{"compound": "AlSb (110) surface", "system": "13.1 Å film", "method": "RPBE", "ionization potential (IP) [eV]": 4.89, "measured": "ionisation energy 5.22 eV ((110) face)"}
{"compound": "MgO", "space_group": "Fm-3m", "system": "(110) surface, 9.0 Å film", "method": "DFT (LDA)", "ionization potential (IP) [eV]": 4.61, "measured": "MgO (Fm-3m): ionisation energy 6.7 eV (MIES)"}
{"compound": "TiO2", "space_group": "Pnma", "system": "(001) surface, 18.1 Å film", "method": "DFT-PBE", "ionization potential (IP) [eV]": 6.59, "measured": "TiO2 (P42/mnm): ionisation energy 7.36 eV (single crystal, (001) face, photoelectron spectroscopy)"}
{"compound": "trigonal ordered Mg0.5Zn0.5S0.75Se0.25 (11-20) surface", "space_group": "P3m1, No. 156", "system": "5.9 Å film", "method": "r2SCANh", "ionization potential (IP) [eV]": 6.52}
{"compound": "rhombohedral PbCdTe2 (11-20) surface", "space_group": "R-3m, No. 166", "system": "4.4 Å film", "method": "DFT-PBE", "ionization potential (IP) [eV]": 4.84}
{"compound": "α-PbO", "system": "2D sheet, 3 layers", "method": "HSE06@PBE", "ionization potential (IP) [eV]": 4.88}
{"compound": "antifluorite Li2O (111) surface", "system": "5.3 Å film", "method": "DFT (r2SCAN)", "ionization potential (IP) [eV]": 4.08}
{"compound": "rock-salt YN (001) surface", "system": "12.1 Å film", "method": "DFT-PBEsol", "ionization potential (IP) [eV]": 3.27}